Q: What does r2SCAN+rVV10 give for GaAg2Te3 (space group #44)?
A: The volume per atom is 30 A^3/atom.

Q: What does HSEsol give for CsEr2Cu3Se5 (space group Cmcm)?
A: The volume per atom is 23 A^3/atom.
As measured, it has a volume of 23.57 Å³/atom (diffraction).

Task: estimate the HSEsol result for Ba2AsCl (space group #141).
Answer: volume per atom 35 A^3/atom

Q: What does r2SCAN give for BaLaPb6 (space group P4/mmm)?
A: The volume per atom is 32 A^3/atom.

Task: estimate the r2SCAN result for Ir3Ni2Sr (space group #191).
Answer: volume per atom 16 A^3/atom

Q: What does r2SCAN give for BeCu3 (space group #123)?
A: The volume per atom is 10 A^3/atom.

Q: What does r2SCAN give for G-phase Al16Co7Ti6?
A: The volume per atom is 14 A^3/atom.

Q: What does r2SCAN give for AlNi2Ce (space group #194)?
A: The volume per atom is 17 A^3/atom.

Task: estimate the r2SCAN+rVV10 result for Al2InAs3 (space group #9).
Answer: volume per atom 24 A^3/atom

Q: What does r2SCAN give for SnSc2Se (space group #166)?
A: The volume per atom is 23 A^3/atom.

Q: What does HSEsol give for Tl2SeCl6 (space group Fm-3m)?
A: The volume per atom is 26 A^3/atom.

Q: What does HSE06 give for InCu2BSe4 (space group #82)?
A: The volume per atom is 21 A^3/atom.

Q: What does r2SCAN give for SrRh3Si2 (space group Imma)?
A: The volume per atom is 16 A^3/atom.

Task: estimate the r2SCAN result for Ti3AlN4 (space group #221).
Answer: volume per atom 9 A^3/atom

Task: estimate the r2SCAN result for Hg4MgTe5 (space group #82).
Answer: volume per atom 35 A^3/atom

Task: estimate the r2SCAN result for TaRuSb (space group F-43m).
Answer: volume per atom 19 A^3/atom

Task: estimate the r2SCAN result for GaFe3N (space group #166).
Answer: volume per atom 11 A^3/atom

Q: What does r2SCAN give for fergusonite terbium tantalate?
A: The volume per atom is 12 A^3/atom.

Q: What does r2SCAN+rVV10 give for NaSr3TaO6 (space group R-3c)?
A: The volume per atom is 14 A^3/atom.

Q: What does r2SCAN give for CsHgIn6 (space group P4/mmm)?
A: The volume per atom is 31 A^3/atom.

Q: What does r2SCAN give for Ta3In2Cl9 (space group #12)?
A: The volume per atom is 26 A^3/atom.

Task: estimate the r2SCAN result for Mo3Ti2 (space group #166).
Answer: volume per atom 16 A^3/atom

Task: estimate the HSE06+D3 result for AlNd3Te6 (space group #36).
Answer: volume per atom 32 A^3/atom

Q: What does r2SCANh give for SnBe2GeSb4 (space group #82)?
A: The volume per atom is 27 A^3/atom.

Task: estimate the r2SCAN+rVV10 result for Mn3AgCl8 (space group #12).
Answer: volume per atom 23 A^3/atom

Task: estimate the r2SCAN result for double perovskite InKCs2F6.
Answer: volume per atom 20 A^3/atom

Task: estimate the r2SCAN result for beta-AlGaO3.
Answer: volume per atom 10 A^3/atom

Q: What does r2SCAN give for Ni4LaP3 (space group #123)?
A: The volume per atom is 15 A^3/atom.

Task: estimate the r2SCAN result for BaYZn2Ge2 (space group P-3m1).
Answer: volume per atom 24 A^3/atom

Task: estimate the r2SCAN result for Pd4Fe3 (space group #139).
Answer: volume per atom 14 A^3/atom

Q: What does r2SCAN give for Tc2TaHf (space group #225)?
A: The volume per atom is 16 A^3/atom.

Task: estimate the r2SCAN+U result for potassium manganate (K2MnO4) (space group #62).
Answer: volume per atom 16 A^3/atom
Experiment gives it a volume of 16.65 Å³/atom (diffraction).